Simulation summary

| Crystal | Symmetry | Case | experiment | Functional | Remark | Result |
|---|---|---|---|---|---|---|
| MnRhBi | No. 216 | - | - | r2SCAN | - | volume 20.4 Å³/atom |
| Na₃UF₈ | No. 139 | - | - | r²SCAN+U | the magnetic order is undecided | largest atomic moment 0.86 μB; magnetisation 0.07 T; lead of parallel spins over the best other order 0.0 meV per magnetic atom |
| Ta₃Ni₂AlC | No. 227 | - | - | r2SCAN | - | formation energy -0.55 eV/atom |
| CaAuIn | No. 62 | - | volume 23.72 Å³/atom (diffraction) | PBE | - | volume 24.6 Å³/atom |
| CoCrO₄ (cobalt(II) chromate) | No. 65 | - | CoCrO4 (Cmcm): volume 11.92 Å³/atom (diffraction) | the learned potential PET-OMATPES, at its own relaxed structure and not DFT's | - | volume in a learned potential, at its own relaxed structure 8.96 Å³ per atom; formation energy in a learned potential, at its own relaxed structures -1.633 eV per atom; energy above rivals in a learned potential, at its own relaxed structures 20 meV per atom |
| Rb3CuC4 | R-3m | - | - | HSE06 | - | magnetic moment 0.00 μB/atom |
| TlPdF₆ | No. 84 | - | - | HSE06 | - | calculated band gap 2.38 eV |
| LiGaS2 | Pna21 | - | - | G0W0 with the Wannier-Mott model (from r²SCAN) | - | energy of the lowest direct exciton by G0W0 and the Bethe-Salpeter equation 4.75 eV |
| Na₂MgRhH₆ | No. 225 | - | - | r2SCAN | - | calculated band gap 0.00 eV |
| Sr₂BiFeO₆ | No. 14 | - | - | r2SCAN | - | largest atomic moment 3.77 μB; magnetisation 0.00 T; lead of parallel spins over the best other order -133 meV per magnetic atom |
| Li2GeO3 | P21/c | - | - | r2SCAN | - | formation energy -2.11 eV/atom |
| MoSI | P-1 | - | - | HSE06 | - | calculated least direct gap 0.90 eV |
| α-titanium(III) chloride | - | - | - | r²SCAN+rVV10 | the magnetic order is undecided | magnetic moment 0.25 μB/atom |
| Cs2CdO2 | Pbcn | - | - | HSE06 | - | calculated band gap 3.00 eV |
| ZrTeI | No. 166 | - | - | r²SCAN+rVV10 | - | formation energy -1.02 eV/atom |
| ZnAl₂TiN₄ | No. 156 | - | - | r2SCAN | - | volume 10.5 Å³/atom |
| UAsTe | P4/nmm | - | UAsTe (I4/mmm): ordered moment 1.29 μB (for U, neutron diffraction); UAsTe (I4/mmm): saturation moment per atom 0.43 μB (magnetization) | r2SCAN | the magnetic order is undecided | largest atomic moment 2.42 μB; magnetisation 0.38 T; size of the spin polarisation at Fermi level 82 %; lead of parallel spins over the best other order 1 meV per magnetic atom |
| TmIr₃B₂ | No. 191 | - | - | r2SCAN | - | density 16.08 g/cm³; energy above competing phases 0 meV/atom; states at Fermi level 0.30 per eV per atom |
| V₃Ni₅Be₈ | No. 139 | - | - | r²SCAN+rVV10 | - | magnetisation 0.00 T; size of the spin polarisation at Fermi level 0.0 % |
| CuMnF5 | P-1 | - | - | r2SCAN | - | density 4.06 g/cm³; cohesive energy 4.03 eV/atom |
| Cu₂SiSe₃ | No. 9 | - | density 5.15 g/cm³ (β, monoclinic) | HSE06 | - | calculated least direct gap 1.51 eV; density 5.15 g/cm³; energy above competing phases -23 meV/atom |
| W2InC | P63/mmc | - | - | r2SCAN | - | density 14.02 g/cm³; energy above competing phases 332 meV/atom; cohesive energy 6.24 eV/atom; states at Fermi level 0.62 per eV per atom |
| AsTeI | C2/m | - | - | r²SCAN+rVV10 | - | volume 31.9 Å³/atom |
| SiPNCl6 | P1 | - | - | r²SCAN+D4 | - | formation energy -1.10 eV/atom |
| LuY₂P₃ | No. 164 | species: P | - | r2SCAN | - | mean energy to give off all its P as a solid 3.69 eV per P atom; mass that it can give off as P 20.8 % |
| Co₃O₄ (tricobalt tetroxide) | No. 51 | - | Co3O4 (Fd-3m): volume 9.43 Å³/atom (296 K, diffraction) | r2SCAN | - | volume 9.3 Å³/atom |
| InN3 | I4/mcm | - | - | r2SCAN | - | volume 16.7 Å³/atom |
| CaLu₂ZrN₄ | No. 42 | - | - | HSE06 | - | calculated band gap 1.55 eV |
| CoFeVO₅ | No. 15 | element: Co | - | PBEsol+U+V | - | mean U by linear response 7.92 eV; mean V to the ligands by linear response 1.06 eV; d share of the valence-band top by PBEsol+U+V 17 % |
| RbPdHg3 | P63/mmc | - | - | r²SCAN+rVV10 | - | volume 26.3 Å³/atom |
| Cd₂MnOsO₆ | No. 11 | - | - | a study of an altermagnet's splitting in HSE06 (with r²SCAN's k-mesh correction) | from a coarse k-mesh | mean altermagnetic splitting in HSE06 0.016 eV |
| KHg₂TlAs₂ | No. 11 | - | - | r²SCAN+rVV10 | - | magnetic moment 0.00 μB/atom |